Calculated properties

Formula & Space group & System & measured & Method & Remark & Result \\
\hline
rhombohedral ordered Sc0.75Al0.25N & No. 166 & +2% strain applied along the [11-20] axis & - & DFT (PBEsol) & - & E_strain 4.690 meV/atom; uniaxial stress (+ tensile, − compressive) 7.240 GPa \\
cubic TiMoCoAl & No. 216 & - & - & RPBE & - & total magnetic moment per atom 0.75 μB/atom \\
Al2PSb & P-4m2 & - & - & PET-OMAD-S (machine-learned potential) & - & minimum optical phonon frequency ω_min at the Γ point (imaginary modes negative) 93.17 cm^-1 \\
tetragonal BaCa3Al2Nb2O12 & No. 107 & - & - & DFT (PBEsol) & - & atomic volume 11.8 Å³ per atom \\
rhombohedral Ga6AlP2As5 & No. 160 & [0001] axis strained by +2%, remaining dimensions unchanged & - & r2SCAN meta-GGA & - & calculated bandgap 1.09 eV \\
Al6Ga2P7N & Cm & +1.5% shear strain between [001] and [010] & - & HSE06@PBE & - & calculated bandgap 1.32 eV \\
orthorhombic ordered Sn0.5Ge0.5O & No. 31 & - & - & HSE06 hybrid DFT & - & calculated bandgap 2.09 eV \\
GeS & - & sheet, biaxially strained in plane by -1.5% & - & DFT (PBE) & without LO-TO splitting & maximum zone-center phonon frequency (no LO-TO splitting) 330 cm^-1 \\
cubic perovskite KSnI3 & No. 221 & - & - & LDA (VWN) & - & calculated smallest direct gap 0.308 eV \\
Ti2Ni2GeSi3 & Pm & - & - & SevenNet-l3i5 (machine-learned potential) & doubtful: it relaxed to a cell whose proportions differ from the given one's by over 8% & ΔE_f -0.45 eV/atom \\
hexagonal ThHg2 & No. 194 & - & - & DFT (PBEsol) & - & density of states within about 0.2 eV of the Fermi energy 0.524 states/eV per atom; G_H 38.17 GPa; Young's modulus (Voigt–Reuss–Hill average) 100.5 GPa; elastic tensor component C11 156.9 GPa; elastic tensor component C12 90.89 GPa; elastic tensor component C13 62.38 GPa \\
γ-TiAl & - & - & - & PET-OMAD-S (machine-learned potential) & without LO-TO splitting & maximum zone-center phonon frequency (no LO-TO splitting) 304 cm^-1 \\
Ga3AlP3As & Cm & +3% uniaxial strain along [010] & - & MACE-MPA-0 (machine-learned potential) & - & E_strain 6.486 meV/atom; uniaxial stress (+ tensile, − compressive) 3.180 GPa \\
SnPbSeTe & - & sheet & - & r2SCAN meta-GGA & doubtful & E_vac − E_VBM 4.41 eV \\
trigonal ordered In0.5Al0.5N & No. 156 & at a pressure of 6 GPa & In0.5Al0.5N (alloy, wurtzite, P63mc): optical gap = 2.56 eV (film, sputtered on sapphire, degenerate n-type 10^20-10^21 cm-3, Burstein-Moss shifted) & B3LYP & - & calculated bandgap 2.56 eV \\
orthorhombic BaSrZr2O6 & No. 42 & - & - & DFT (PBEsol) & doubtful: the cells may differ in a second way, such as a distortion that only some of them made, so their differences needn't come from the stated change & E − E(Pmm2 ordering) -12.53 meV/atom \\
monoclinic Au4InSn & No. 5 & biaxial ε_∥ = +0.8%, (001) plane & - & DFT (PBEsol) & - & a-axis lattice constant 8.777 Å; lattice parameter b 4.958 Å; lattice parameter c 6.369 Å; ρ_calc 14.58 g cm⁻³; mean nearest-neighbor separation 2.862 Å; shortest Au nearest-neighbour distance 2.857 Å \\
cubic Ni4InBi & No. 216 & - & - & PET-OMat-S (machine-learned potential) & - & ΔE_f 0.10 eV/atom \\
LiNbO3-type ZnGeO3 & No. 161 & biaxial ε_∥ = +2%, (10-10) plane & - & HSE06@PBE & - & calculated bandgap 2.67 eV \\
Si2N2O & Cmc21 & - & - & mBJ & - & directionally averaged hole effective mass (harmonic mean) 2.774 m_e \\
trigonal ScInAlN3 & No. 156 & biaxial ε_∥ = -0.5%, (0001) plane & - & r2SCANh & - & calculated bandgap 2.84 eV \\
InAlSb2 & Cm & - & - & DFT (PBEsol) & - & a-axis lattice constant 16.63 Å; lattice parameter b 4.473 Å; lattice parameter c 10.67 Å; ρ_calc 5.028 g cm⁻³; mean nearest-neighbor separation 2.706 Å; cell angle beta (conventional cell) 105.9 deg \\
rhombohedral AlCu & No. 166 & - & - & EAM (force field) & - & relative total energy (P-1 phase taken as zero) -35.87 meV/atom \\
cubic ordered ZnSe0.25S0.75 & No. 215 & at a pressure of 10 GPa & - & rSCAN & - & atomic volume 18.2 Å³ per atom \\
trigonal Au3Cu5Sn8 & No. 164 & - & - & r2SCAN meta-GGA & doubtful: it includes the strain energy of another functional's geometry & ΔE_f -0.06 eV/atom \\
trigonal Se & - & [11-20] axis strained by +2%, remaining dimensions unchanged & - & GLLB-SC & - & electron effective mass 0.25 m_e \\
Cu5NiSn2 & Amm2 & at 10 GPa & - & DFT (PBEsol) & - & atomic volume 12.8 Å³ per atom \\
Hg3AsSe4I & - & sheet, +1% biaxial strain in its plane & - & HSE06@PBE & - & calculated bandgap 2.70 eV \\
zinc-blende GaSb & No. 216 & - & bulk modulus = 56.2 GPa (300 K, from elastic constants) & MS2 & - & bulk modulus B 55 GPa \\
hcp La & - & biaxial ε_∥ = -0.8%, (0001) plane & unstrained La (Fm-3m): volume = 37.03 Å³/atom (diffraction) & DFT (PBEsol) & - & atomic volume 34.2 Å³ per atom \\
trigonal ordered Mg0.5Cd0.5S & No. 156 & [11-20] axis strained by -3%, remaining dimensions unchanged & - & PBE0@PBE & - & calculated smallest direct gap 3.695 eV \\
ZrPtSi2 & Pmma & - & - & DFT-LDA & - & density of states within about 0.4 eV of the Fermi energy 0.517 states/eV per atom \\